According to r²SCAN+rVV10, Sr2Cu3O4Cl2 [I4/mmm] has a density of 4.50 g/cm³ and a cohesive energy of 4.57 eV/atom. According to DFT (r2SCAN), L10 MnGa [P4/mmm] has a bulk modulus of 101 GPa. According to r²SCANh, NaLi3TiO4 [I222] has a magnetic moment of 0.00 μB per atom. According to hybrid DFT (HSE06), FrAsS2 [Cc] has a theoretical band gap of 3.40 eV. At the r²SCAN+rVV10 level, Cu2O3 [P21/m] shows a formation energy of -0.59 eV per atom. At the DFT (r2SCAN) level, AgBiCr4O14 [I4] shows a magnetic moment of 0.00 μB per atom. At the DFT (r2SCAN) level, Na2FeSe2 [Ibam] shows a magnetic moment of 0.00 μB per atom. According to DFT (r2SCAN), TiTaC2 [R-3m] has a highest vibration at Γ, without the longitudinal shift of 732 cm⁻¹. According to DFT-PBE, Fe3CoPt [Pnma] has a formation energy of -0.05 eV per atom. At the DFT-PBE level, Ag3VSe4 [P-43m] shows a magnetic moment of 0.00 μB per atom. At the DFT (r2SCAN) level, CoPd3Al6 [P3m1] shows a volume of 15.2 Å³ per atom. According to DFT (r2SCAN), LiBF4 [I41/amd] has a density of 2.73 g/cm³, an energy above competing phases of 31 meV/atom and a cohesive energy of 5.02 eV/atom. As measured, LiBF4 (orthorhombic) has a density of 1.967 g/cm³. At the DFT (r2SCAN) level, Na2B4O6(C2O4) [P1] shows a magnetic moment of 0.00 μB per atom. According to r²SCAN+rVV10, CoMoTeO6 [P21212] has a largest atomic moment of 2.53 μB, a magnetisation of 0.00 T and a lead of parallel spins over the best other order of -8 meV per magnetic atom. In experiments on it, the ordered moment is 3.444 μB (single crystal, for Co, 5 K, single-crystal neutron diffraction). According to DFT (r2SCAN), RbAuO2 [Cmcm] has a bulk modulus of 32 GPa. At the DFT (r2SCAN) level, La2Al3SiH2 [Imm2] (element: H) shows a mean binding energy of the H of 0.26 eV per atom, a swelling with the H, against the emptied crystal of -0.7 %, an energy above rivals with all the H removed of 5 meV per atom, a size of the swelling with its H of 0.7 % and a mean binding energy of H of 0.26 eV.